Simulation summary

HSE06 gives B20 iron germanide an average DOS within approximately ±0.4 eV of the Fermi level of 0.305 states/eV per atom, a DOS spin polarization near E$_F$ of -7.20 % and a maximum spin magnetic moment on a single atom of 2.680 Bohr magnetons. When FeGe (P213) is measured, the ordered moment is 1 μB (for Fe).

HSE06+D3(BJ) gives a neutral Ta interstitial in Hf2Ta2SSe7 (space group P3m1) (36-atom cell) an average DOS within approximately ±0.4 eV of the Fermi level of 0.404 states/eV per atom.

r2SCAN gives a neutral iron vacancy (VFe) in intermetallic Ta$_4$FePt (space group P4/mcc) (simulation box of 24 atoms) an average DOS within approximately ±0.4 eV of the Fermi level of 0.934 states/eV per atom.

vdW-DF-cx gives a nickel atom occupying a rhodium lattice site (NiRh) (next to 4 Mg, 6 Rh and 4 Ti) in intermetallic MgTi$_2$Rh$_3$ (space group P4/mmm) (1/12 substitution) an average DOS within approximately ±0.4 eV of the Fermi level of 0.834 states/eV per atom.

r2SCAN-L predicts that intermetallic Ca$_2$PdZn$_3$Al$_4$ (space group P-4m2) has an average DOS within approximately ±0.4 eV of the Fermi level of 0.454 states/eV per atom.

rev-vdW-DF2 gives Mn$_2$As$_2$Se$_5$S$_3$ (space group P1) an average DOS within approximately ±0.4 eV of the Fermi level of 0.369 states/eV per atom, a DOS spin polarization near E$_F$ of -3.49 %, a maximum spin magnetic moment on a single atom of 2.590 Bohr magnetons and a MnAsSe$_4$–MnAsS$_4$ mixing energy (C2/m endmembers as reference) of 7.970 meV per atom.

r2SCAN+SOC gives neutral copper on the aluminum site (CuAl) in intermetallic La$_2$Cu$_3$Al (space group P6$_3$/mmc) (simulation box of 36 atoms) an average DOS within approximately ±0.4 eV of the Fermi level of 0.509 states/eV per atom.

optB88-vdW predicts that NiPS (space group Pca21) has an average DOS within approximately ±0.4 eV of the Fermi level of 0.576 states/eV per atom.

LDA predicts that a nitrogen atom occupying a sulfur lattice site (NS) in TiPtSTe$_3$ (space group P3m1) (1/4 substitution) has an average DOS within approximately ±0.4 eV of the Fermi level of 0.416 states/eV per atom, a total magnetic moment per cell of 0.000 Bohr magnetons and a maximum spin magnetic moment on a single atom of 0.001 Bohr magnetons.

PBEsol gives a zirconium atom occupying a tantalum lattice site (ZrTa) in tantalum tungsten germanide (TaWGe) (space group P31m) (1/9 substitution) an average DOS within approximately ±0.4 eV of the Fermi level of 0.454 states/eV per atom.

SCAN+rVV10 predicts that an arsenic atom occupying a platinum lattice site (AsPt) in A15 Mo$_3$Pt (space group Pm-3n) (1/8 substitution) has an average DOS within approximately ±0.4 eV of the Fermi level of 0.880 states/eV per atom.

HSE06 predicts that a lead atom occupying an indium lattice site (PbIn) (6-fold site) in indium monoselenide (space group Pmmn) (1/12 substitution) has an average DOS within approximately ±0.4 eV of the Fermi level of 0.134 states/eV per atom.

rMS-RPBEl gives a neutral Ru-on-Zr antisite (11-fold site) in ZrRuSi (space group Cc) (36-atom cell) (remark: doubtful: the average over energy may be far from the value at the Fermi level itself, and can even change the other way) an average DOS within approximately ±0.4 eV of the Fermi level of 0.429 states/eV per atom.

PBEsol gives neutral platinum on the gallium site (PtGa) (10-fold site) in intermetallic BaPt$_2$CuGa$_4$ (space group R-3m) (simulation box of 32 atoms) an average DOS within approximately ±0.4 eV of the Fermi level of 0.401 states/eV per atom.

HSE06 predicts that a V_Ru⁰ center in FeRuSrGe2 (space group I-4m2, No. 119) (25-atom host supercell) has an average DOS within approximately ±0.4 eV of the Fermi level of 0.281 states/eV per atom, a DOS spin polarization near E$_F$ of 16.05 %, a total magnetic moment per cell of 12.87 Bohr magnetons and a maximum spin magnetic moment on a single atom of 2.981 Bohr magnetons.

optPBE-vdW predicts that an antimony atom occupying a germanium lattice site (SbGe) in lanthanum gold germanide (LaAu$_3$Ge) (space group P1) (1/7 substitution) has an average DOS within approximately ±0.4 eV of the Fermi level of 0.453 states/eV per atom.